According to non-SCC DFTB (tight binding), α-cristobalite silicon dioxide has an atomic volume of 13.5 Å³ per atom. Experimentally, SiO2 (P41212) has a volume of 14.27 Å³/atom (diffraction).
According to DFT (PBEsol), Co₄NbTa₄W₂Zr (Amm2) has an atomic volume of 15.0 Å³ per atom.
According to DFT (r2SCAN), cadmium diarsenide (I4₁22) has an atomic volume of 25.5 Å³ per atom.
According to r2SCAN+rVV10, ordered Sn₀.₂₅Si₀.₇₅ (R3̄m) has an atomic volume of 23.4 Å³ per atom.
At the DFT (PBEsol) level, Ag₃K₂RbSb₂ (R3̄m) shows an atomic volume of 30.5 Å³ per atom.
At the DFT (PBEsol) level, GaNaSi (P6₃/mmc) shows an atomic volume of 22.3 Å³ per atom.
At the HISS+SOC level, ordered In₀.₅Al₀.₅P (I4̄2d) (+3% biaxial strain in the (001) plane) shows an atomic volume of 23.2 Å³ per atom.
According to DFT (r2SCAN), YHfP2 (R-3m) has an atomic volume of 20.0 Å³ per atom.
According to DFT (PBEsol), CdPbF6 (R-3) has an atomic volume of 16.3 Å³ per atom.
At the DFT (r2SCAN) level, BiF₅Ge (C2/c) shows an atomic volume of 18.8 Å³ per atom.
According to DFT (r2SCAN), AuIrPtTi (Pmmm) has an atomic volume of 15.3 Å³ per atom.
At the DFT (r2SCAN) level, Li₂S₃Si (Cmc2₁) (at 4 GPa) shows an atomic volume of 18.0 Å³ per atom.